| Formula | Space group | System | measured | Method | Volume [Å³/atom] |
|---|---|---|---|---|---|
| BiIn31Se32S16 | Cm | - | - | HSEsol | 33 |
| RhCu4 | I4/m | - | - | r2SCAN | 12 |
| ordered Mg0.8Hg0.2S | Cmc2_1 | - | - | HSE06 | 23 |
| CdMgSeS | P3m1 | - | - | r2SCAN+rVV10 | 25 |
| olivine-type MnCaGeO4 | - | - | - | r2SCAN+U | 13 |
| BaRh2Si9 | C2/c | - | - | r2SCAN | 17 |
| Ga15IrSe40 (gallium iridium selenide) | P1 | - | - | r2SCAN+rVV10 | 26 |
| calcite-type FeBO3 | R-3c | - | volume 8.95 Å³/atom (diffraction) | HSE06 | 9 |
| Sm3Ni6Sb5 (samarium nickel antimonide) | Pmmn | - | - | r2SCAN | 19 |
| Zr3ScCON2 | P4/mmm | - | - | r2SCAN | 12 |
| Ca2CoRu3B4 (calcium cobalt ruthenium boride) | P-4m2 | - | - | r2SCAN | 15 |
| VNi | I41/amd | - | - | r2SCAN | 12 |
| Ba24TaW6ReO48 | Fm-3m | no spin | - | HSE06 | 17 |
| LiGdCu4 | F-43m | - | - | r2SCAN | 15 |
| TeSe2 | P-3m1 | no spin | - | r2SCAN+D4 | 28 |
| Y5Si2As2 | Cmce | - | - | r2SCAN | 24 |
| PrO4N | Pcca | - | - | r2SCAN+D4 | 13 |
| Ba4PdIn3 | Pmm2 | - | - | r2SCAN | 39 |
| Na2Mg3SnS6 (sodium magnesium tin sulfide) | C2/m | - | - | HSE06 | 19 |
| InGa2AlO6 (indium gallium aluminum oxide) | Cm | - | - | r2SCAN+rVV10 | 11 |
| AgGa24B7N32 | P1 | - | - | r2SCAN | 10 |
| dihafnium nitride (Hf2N) | P4_2/mnm | - | - | r2SCAN | 15 |
| Cd3O6S | P-1 | - | - | r2SCAN | 14 |
| KTaO3 | Pm-3m | - | volume 12.69 Å³/atom (298 K, diffraction) | r2SCAN | 13 |